DFT results

Q: What does PET-OMat-S (machine-learned potential) give for ThCu2H2 (P6/mmm)?
A: The cell volume per atom is 12.1 Å³/atom.

Q: What does DFT-LDA give for Pd4GeSi3 (Pm)?
A: The average distance from the Pd site to its 10 nearest neighbors is 2.650 angstrom.

Q: What does r2SCAN meta-GGA give for Li<sub>2</sub>SnF<sub>6</sub> (#162) (+0.5% uniaxial strain along [11-20])?
A: The strain energy is 0.071 meV per atom and the uniaxial stress (+ tensile, − compressive) is 0.447 GPa.

Task: estimate the DFT (PBEsol) result for rhombohedral AlBiFe2O6 (R3, no. 146) (uniaxial ε_[0001] = +3%, ε⊥ = 0).
Answer: calculated direct gap E<sub>g</sub>,dir 0.541 eV

Q: What does DFT (PBEsol) give for NbN (Fm-3m)?
A: The unit cell dimension a is 4.378 angstrom, the mass per unit volume is 8.460 g/cm3, the average distance from each atom to its closest neighbor is 2.189 angstrom and the shortest interatomic distance involving Nb is 2.189 angstrom.
As measured, it has a = 4.375 Å (B1) and a density of 8360 kg/m³ (cubic).

Task: estimate the DFT (PBE) result for Ga<sub>4</sub>Al<sub>3</sub>P<sub>7</sub> (#160) (+2% biaxial strain in the (0001) plane).
Answer: unit cell dimension a 3.971 angstrom, c-axis lattice parameter 66.14 angstrom, mass per unit volume 3.181 g/cm3, average distance from each atom to its closest neighbor 2.387 angstrom, smallest first-neighbour distance of gallium 2.385 angstrom and distance from Ga to its farthest first-shell neighbor 2.420 angstrom

Q: What does SCAN give for AlGaPAs (#26)?
A: The calculated E<sub>g</sub> is 1.36 eV.

Q: What does DFT (PBEsol) give for a sheet of MnP<sub>2</sub>GeS<sub>6</sub> (on the lattice of MnP2GeSe6)?
A: The calculated E<sub>g</sub> is 1.06 eV.

Q: What does DFT (PBEsol) give for InAlSb<sub>2</sub> (#160) (+1.5% biaxial strain in the (0001) plane, other dimensions held)?
A: The wavenumber of the lowest-lying optical phonon at the Brillouin zone centre (negative if imaginary) is 39.89 cm⁻¹.

Task: estimate the DFT (PBE) result for chalcopyrite AgAlTe<sub>2</sub> (+2.25% biaxial strain in the (001) plane, other dimensions held).
Answer: average distance from each atom to its closest neighbor 2.736 angstrom, smallest first-neighbour distance of tellurium 2.693 angstrom and distance from Te to its farthest first-shell neighbor 2.866 angstrom

Task: estimate the SCAN result for SnSi<sub>3</sub> (#12).
Answer: density of electronic states g(E) within roughly 0.2 eV on either side of the Fermi level 0.164 states/eV per atom

Task: estimate the MACE-MPA-0 (machine-learned potential) result for TaNbCo6 (P4/mmm) (+0.8% uniaxial strain along [001]).
Answer: strain energy 0.541 meV per atom and uniaxial stress (+ tensile, − compressive) 1.786 GPa

Task: estimate the r2SCAN meta-GGA result for SnSiO4 (Cmmm) (-0.8% uniaxial strain along [100]).
Answer: cell volume per atom 9.8 Å³/atom

Q: What does DFT (PBEsol) give for Sn<sub>2</sub>GeSiO<sub>8</sub> (#65)?
A: The cell volume per atom is 10.4 Å³/atom.

Q: What does DFT (PBE) give for Ru3Pt2 (P-3m1)?
A: The formation energy is 0.68 eV per atom.

Q: What does GFN1-xTB (tight binding) give for GaAlP2 (P-4m2) (+3% uniaxial strain along [100])?
A: The strain energy is 5.855 meV per atom and the uniaxial stress (+ tensile, − compressive) is 2.819 GPa.

Q: What does SevenNet-0 (machine-learned potential) give for CoNi<sub>2</sub>Al<sub>6</sub> (#164)?
A: The G<sub>H</sub> is 42.88 GPa, the Young's modulus E in the Hill approximation is 115.9 GPa, the c<sub>11</sub> is 186.5 GPa, the c<sub>12</sub> is 100.8 GPa, the c<sub>13</sub> is 103.7 GPa and the c<sub>33</sub> is 182.8 GPa.

Task: estimate the DFT (PBE) result for Ca<sub>3</sub>Cu<sub>2</sub>O<sub>4</sub>Cl<sub>2</sub> (#139) (+1% biaxial strain in the (001) plane).
Answer: strain energy 2.087 meV per atom and average in-plane stress (tensile positive) 2.305 GPa

Q: What does DFT (PBEsol) give for GaAlBN<sub>3</sub> (#156) (at 3 GPa)?
A: The electron effective mass m* is 0.38 m_e.

Q: What does optB88-vdW give for 3R-MoS<sub>2</sub> (at 2 GPa) (remark: without LO-TO splitting)?
A: The highest Γ-point phonon frequency is 452 cm⁻¹.
As measured, MoS2 (P63/mmc) at ambient pressure has a highest zone-centre phonon of 470 cm⁻¹ (300 K, infrared reflectivity).

Q: What does GW (G₀W₀@PBEsol) give for 4H-Si (#194)?
A: The calculated direct gap E<sub>g</sub>,dir is 1.851 eV.
As measured, Si (Fd-3m) has a smallest direct gap of 3.4 eV (298 K, at Γ).

Q: What does DFT (PBE) give for LiTaO<sub>3</sub> (#63) (remark: doubtful: it includes the strain energy of another functional's geometry)?
A: The formation energy is -2.56 eV per atom.
In experiments on LiTaO3 (hexagonal, R3c), the formation enthalpy is -1419.2 kJ/mol (298 K).

Task: estimate the Buckingham (force field) result for anatase TiO<sub>2</sub> (#141) (-1.5% uniaxial strain along [001]).
Answer: cell volume per atom 11.2 Å³/atom
Experiment gives unstrained TiO2 (I41/amd) a volume of 11.17 Å³/atom (diffraction).

Q: What does DFT (PBEsol) give for CuBi (#166) (on the lattice of CuIn)?
A: The average distance from each atom to its closest neighbor is 2.743 angstrom and the average distance from the Bi site to its 6 nearest neighbors is 2.743 angstrom.

Task: estimate the LDA (VWN) result for Mg3CuO4 (Pm-3m).
Answer: density of electronic states g(E) within roughly 0.2 eV on either side of the Fermi level 0.170 states/eV per atom

Task: estimate the CHGNet 0.3.0+D3(BJ) (machine-learned potential) result for Sr<sub>2</sub>HfTiO<sub>6</sub> (#123) (+3% uniaxial strain along [100], other dimensions held).
Answer: strain energy 9.880 meV per atom and uniaxial stress (+ tensile, − compressive) 7.823 GPa

Q: What does DFT (PBE) give for a sheet of ZrTe<sub>2</sub>?
A: The E<sub>vac</sub> − E<sub>F</sub> is 4.81 eV.

Task: estimate the r²SCAN+rVV10 result for Co<sub>2</sub>PdPtNi<sub>2</sub> (#156) (-1.6% uniaxial strain along [0001]).
Answer: density of electronic states g(E) within roughly 0.2 eV on either side of the Fermi level 1.022 states/eV per atom, spin polarization ratio near the Fermi energy -71.94 % and largest atomic spin magnetic moment 2.086 μB

Task: estimate the r2SCAN meta-GGA result for ordered In0.25Ga0.25Al0.5Sb (No. 115).
Answer: formation energy -0.24 eV per atom

Task: estimate the r2SCAN meta-GGA result for PbZnS<sub>2</sub> (#140).
Answer: cell volume per atom 21.0 Å³/atom

Q: What does rev-vdW-DF2 give for Na4Br3Cl (Pm-3m) (at 1 GPa)?
A: The cell volume per atom is 24.2 Å³/atom.

Task: estimate the optB88-vdW result for YBa<sub>2</sub>Cu<sub>3</sub>O<sub>7</sub> (#47) (+1% uniaxial strain along [100]) (remark: doubtful).
Answer: density of electronic states g(E) within roughly 0.4 eV on either side of the Fermi level 0.301 states/eV per atom